DFT results

Formula  Space group  System  Functional  Remark  Result  expt.
Pb2ZrTiO6  Pmm2  +2% uniaxial strain along [001], other dimensions held  DFT (LDA)  doubtful  hole mass (harmonic mean over directions) 0.554 m_e  -
NbMoO₅  I4mm, no. 107  -  DFT (LDA)  doubtful: it includes the strain energy of another functional's geometry  formation energy -2.47 eV/atom  -
Ag₃Au₂InSn₂  Pm, no. 6  -1.6% [001] uniaxial strain  WC  -  density of states within about 0.2 eV of the Fermi level 0.310 states/eV per atom  -
chalcopyrite zinc tin phosphide  I4̄2d, no. 122  -1.5% [001] uniaxial strain  PBE0@PBE  -  theoretical smallest direct gap 2.303 eV  unstrained ZnSnP2 (chalcopyrite, I-42d): band gap = 1.66 eV (at Γ)
SiC (silicon carbide)  Pmma, no. 51  -  r²SCAN+D4  -  theoretical band gap 0.00 eV  SiC (6H, P63mc): band gap = 2.9 eV (300 K, indirect)
L12 AuCu₃  -  -  DFT-r2SCAN  -  Poisson's ratio (Hill average) 0.349; longitudinal speed of sound in a polycrystal 4.381 km/s; transverse speed of sound in a polycrystal 2.109 km/s; elastic Debye temperature 299.7 K  Debye temperature = 285 K (calorimetric, ordered)
α-Ti  P63/mmc  -  PET-MAD-S 1.6 (machine-learned potential)  -  elastic constant C44 23.89 GPa; Poisson's ratio (Hill average) 0.366; longitudinal speed of sound in a polycrystal 5.462 km/s; transverse speed of sound in a polycrystal 2.507 km/s; elastic Debye temperature 324.3 K  C44 = 46.7 GPa (single crystal, 300 K), Poisson's ratio = 0.33 (α (hcp), 293 K), longitudinal speed of sound = 6260 m/s (hcp), transverse speed of sound = 3182 m/s, or 3.182 km/s (293 K), Debye temperature = 430 K (approximate value)
Pd₂CuSn  P6̄m2, no. 187  -  PW91  -  density of states within about 0.2 eV of the Fermi level 0.403 states/eV per atom; mean Fermi velocity 6.329 10⁵ m/s  -
LaFeS3  Pm-3m  -  SevenNet-0 (machine-learned potential)  without LO-TO splitting  highest zone-center phonon 324 cm-1  -
BeCd₂HgTe₄  Pmm2, no. 25  -  WC  -  volume 30.7 Å³/atom  -
WSSe  Cm, no. 8  (100) in-plane biaxial strain of +1.6%, no out-of-plane cell relaxation  PBE+D3(BJ)  -  hole mass (harmonic mean over directions) 0.700 m_e; energy relative to the unstrained cell 7.509 meV/atom; mean in-plane stress, positive in tension 4.024 GPa  -
VPtTe₄  C2/m, no. 12  [001] axis strained by -2.25%, remaining dimensions unchanged  PBE+D3(BJ)  -  mean distance to the nearest neighbour 2.678 Å; shortest distance from Te to its first shell of neighbours 2.667 Å; longest distance from Te to its first shell of neighbours 2.702 Å  -
hexagonal boron nitride  -  -  GFN1-xTB (tight binding)  -  elastic constant C44 0.71 GPa; Poisson's ratio (Hill average) 0.240  C44 = 7.7 GPa (hexagonal layered, inelastic x-ray scattering), Poisson's ratio = 0.2 (hexagonal (h-BN))
MoSi3C4  P3m1  +4.5% shear strain between [11-20] and [1-100]  DFT-r2SCAN  -  density of states within about 0.2 eV of the Fermi level 0.252 states/eV per atom; energy relative to the unstrained cell 9.705 meV/atom; shear stress 6.289 GPa  -
TiCrCl₆  -  2D sheet  DFT-HSE06  -  magnetic moment 0.50 μB/atom  -
Zn₄S₃O  Cm, no. 8  (010) in-plane biaxial strain of -1.2%  PBE+D3(BJ)  -  volume 17.2 Å³/atom  -
InC  P6₃/mmc, no. 194  -  DFT (LDA)  -  lowest optical phonon at the zone centre (negative if imaginary) 59.18 cm⁻¹  -
InLiO  P4/mmm, no. 123  (001) in-plane biaxial strain of +0.5%  DFT-PBEsol  -  strain normal to the (001) plane -0.101 %  -
Hf₄SSe₆Te  Pm, no. 6  (001) in-plane biaxial strain of -1.2%  PBE+D3(BJ)  -  volume 24.0 Å³/atom  -
3C-silver  -  [110] axis strained by +3%, remaining dimensions unchanged  SCC-DFTB (tight binding)  -  density of states within about 0.2 eV of the Fermi level 0.346 states/eV per atom; mean Fermi velocity 11.53 10⁵ m/s; energy relative to the unstrained cell 5.342 meV/atom; uniaxial stress, positive in tension 3.220 GPa  -
CoNi₂Fe₂  R3m, no. 160  -  DFT-PBEsol  -  formation energy 0.03 eV/atom  -
Zr2Nb2CrC5  R-3m  -  PET-OMat-S (machine-learned potential)  -  formation energy -0.52 eV/atom  -
rutile titanium dioxide  -  -  GFN1-xTB (tight binding)  -  volume 9.3 Å³/atom  volume = 10.41 Å³/atom (diffraction)
ReSnTe₄  P3m1, no. 156  -  rev-vdW-DF2  -  density 7.960 g/cm³; mean distance to the nearest neighbour 2.840 Å; lattice constant a 3.972 Å; lattice constant c 12.45 Å; mean distance from the Re site to its 6 nearest neighbours 2.730 Å  -
K₂TaSbO₆  P4/mmm, no. 123  [110] axis strained by +3%, remaining dimensions unchanged  DFT-r2SCAN  -  electron effective mass 0.24 m_e  -
Sc2AlN3  C2/c  -  DFT-PBEsol  -  hole mass (harmonic mean over directions) 0.400 m_e  -
Li₂ZrTeO₆  R3, no. 146  -  DFT-PBEsol  -  volume 10.8 Å³/atom  volume = 10.69 Å³/atom (diffraction)
TiWO₅  Amm2, no. 38  -  DFT-PBEsol  -  formation energy -2.49 eV/atom  -
TiO (titanium monoxide)  P6̄m2, no. 187  -  GFN1-xTB (tight binding)  -  energy relative to the C2/m structure 189.5 meV/atom  -
PbCaH₄  Pmn2₁, no. 31  -  SevenNet-l3i5 (machine-learned potential)  -  lowest optical phonon at the zone centre (negative if imaginary) 16.79 cm⁻¹  -
HfTiN₂  P4/mmm, no. 123  lattice parameters set to HfZrN₂ values  DFT-PBE  -  lowest optical phonon at the zone centre (negative if imaginary) 161.7 cm⁻¹  -
SnSiGeO6  P2  -  DFT-PBE  -  density 3.297 g/cm³; mean distance to the nearest neighbour 1.702 Å; lattice constant a 5.397 Å; lattice constant b 6.036 Å; lattice constant c 5.537 Å; β of the conventional cell 118.3 °  -